Computed values

Cd4S3Se (P3m1) (at 8 GPa) was studied in DFT (PBE) (remark: doubtful), where its ⟨ε∞⟩ equals 6.289. sphalerite-type CdSe (at the lattice parameters of CdS) was studied in DFT (PBEsol) (remark: doubtful), where its ⟨ε∞⟩ equals 8.473. In the lab, unstrained CdSe (P63mc) shows an electronic permittivity of 6.2. Within DFT (PBEsol), thortveitite-type Cd₂As₂O₇ is found to have a ⟨ε∞⟩ of 3.873 and a static refractive index n(0) averaged over directions of 1.968. PbSnMgBr₆ (P312) (P = 4 GPa) was studied in DFT (PBEsol), where its ⟨ε∞⟩ equals 5.722 and its static refractive index n(0) averaged over directions equals 2.392. Within DFT (PBE), Ba₂H₃NO₆ (P6̄2m) is found to have a ⟨ε∞⟩ of 2.850, a static refractive index n(0) averaged over directions of 1.688 and a birefringence (ne − no) of -0.046. As measured, Ba2H3NO6 (P-62m) has a size of the birefringence of 0.08 (at 589.6 nm, retardation in a polarizing microscope). Within DFT (r2SCAN), GeHf5N8 (I-4) is found to have a ⟨ε∞⟩ of 7.637 and a static refractive index n(0) averaged over directions of 2.764. ZnO (+2% strain applied along the [0001] axis) was studied in DFT (PBEsol) (remark: doubtful), where its ⟨ε∞⟩ equals 5.888. In the lab, unstrained ZnO (wurtzite, P63mc) shows an electronic permittivity of 3.75. Within PBEsol+D3(BJ), AlGaN₂ (P3m1) is found to have a ⟨ε∞⟩ of 5.237, a static refractive index n(0) averaged over directions of 2.288 and a birefringence (ne − no) of 0.037. In experiments on Al0.5Ga0.5N (alloy, P63mc), the electronic permittivity is 4.4 (film, in the basal plane, infrared ellipsometry). Within DFT (PBE), TiCdTl₂Te₄ (I4̄2m) (remark: doubtful) is found to have a ⟨ε∞⟩ of 11.98 and a static refractive index n(0) averaged over directions of 3.461. α-cristobalite SiO₂ (P4₁2₁2) ((100) plane strained biaxially by +2%, remaining dimensions unchanged) was studied in DFT (PBEsol), where its ⟨ε∞⟩ equals 2.205. In the lab, unstrained SiO2 (P41212) shows an electronic permittivity of 2.2 (along c). NaCl-type SrTe (biaxial ε∥ = -1.2%, (111) plane) was studied in DFT (r2SCAN), where its ⟨ε∞⟩ equals 5.495, its static refractive index n(0) averaged over directions equals 2.344 and its birefringence (ne − no) equals 0.008. Experiment gives unstrained SrTe (Fm-3m) a refractive index of 2.408 (at 589 nm). HfSiO₄ (Cmmm) (biaxial ε∥ = +2.4%, (100) plane) was studied in DFT (PBE), where its ⟨ε∞⟩ equals 4.336 and its static refractive index n(0) averaged over directions equals 2.082. In the lab, unstrained HfSiO4 (phase not stated) shows an electronic permittivity of 3.8.